Calculated properties

trigonal MgCd2S3 (P3m1, #156), (0001) plane strained biaxially by -1%
functional: r2SCAN+D3(BJ)-ATM
computed band gap: 2.0 eV

hexagonal iridium monoboride (P63/mmc, #194)
functional: HSE12s
computed band gap: 0.0 eV

cubic gold(I) iodide (F-43m, #216)
functional: B3LYP
computed band gap: 0.9 eV

cubic VCu3 (Fm-3m, #225)
functional: optPBE-vdW
computed band gap: 0.0 eV

tetragonal tantalum tetratelluride (P4/mcc, #124)
functional: MS2
computed band gap: 0.0 eV
observed: band gap 0 eV (metallic, no gap)

tetragonal MoRu2Ni2 (I4mm, #107)
functional: HSE06
computed band gap: 0.0 eV

KGdPo2 (P63/mmc)
functional: HSE06
computed band gap: 1.4 eV

coesite (silica), (100) plane strained biaxially by +1.2%
functional: HSE06
computed band gap: 7.6 eV
observed: unstrained SiO2 (phase not stated): band gap 8.8 eV

tetragonal Na3H2At (I4/mmm, #139)
functional: HSE06
computed band gap: 4.2 eV

TeO3 (R-3c), +2% uniaxial strain along [0001]
functional: HSE06
computed band gap: 2.7 eV
observed: unstrained TeO3 (VF3-type rhombohedral (phase I, beta-TeO3), R-3c): band gap 3.25 eV (powder)

YVS4 (I41/amd)
functional: r2SCAN
computed band gap: 0.8 eV

Ta5Rh (P4/mmm)
functional: optB86b-vdW
computed band gap: 0.0 eV